{"compound": "Ta3B2P", "space_group": "P63/mmc", "method": "DFT (r2SCAN)", "incompressibility [GPa]": 240}
{"compound": "hexagonal MgO", "space_group": "No. 186", "method": "DFT (r2SCAN)", "incompressibility [GPa]": 126, "experiment": "MgO (NaCl-type cubic, Fm-3m): bulk modulus = 160 GPa (powder, 300 K, synchrotron XRD in diamond-anvil cell)"}
{"compound": "VCo6Al5", "space_group": "Cmmm", "method": "DFT (r2SCAN)", "incompressibility [GPa]": 184}
{"compound": "Sr3Ga3Si2", "space_group": "Cmcm", "method": "DFT (r2SCAN)", "incompressibility [GPa]": 48}
{"compound": "tetragonal AuNi₄Sc₅", "space_group": "No. 123", "method": "DFT (r2SCAN)", "incompressibility [GPa]": 117}
{"compound": "tetragonal Al₂PSb", "space_group": "No. 122", "method": "r2SCAN+rVV10", "incompressibility [GPa]": 72}
{"compound": "triclinic Lu₅O₂₄Y₁₁", "space_group": "No. 1", "method": "DFT (r2SCAN)", "incompressibility [GPa]": 154}
{"compound": "cubic In₃S₄", "space_group": "No. 227", "method": "DFT (r2SCAN)", "incompressibility [GPa]": 62}
{"compound": "orthorhombic AlPt₆Zn₅", "space_group": "No. 71", "method": "DFT (r2SCAN)", "incompressibility [GPa]": 200}
{"compound": "orthorhombic Dy₂InNi₂", "space_group": "No. 65", "method": "DFT (r2SCAN)", "incompressibility [GPa]": 86}
{"compound": "Ti3Cu", "space_group": "P4/mmm", "method": "DFT (r2SCAN)", "incompressibility [GPa]": 126}
{"compound": "Pd5Ge2", "space_group": "C2/c", "method": "DFT (r2SCAN)", "incompressibility [GPa]": 144}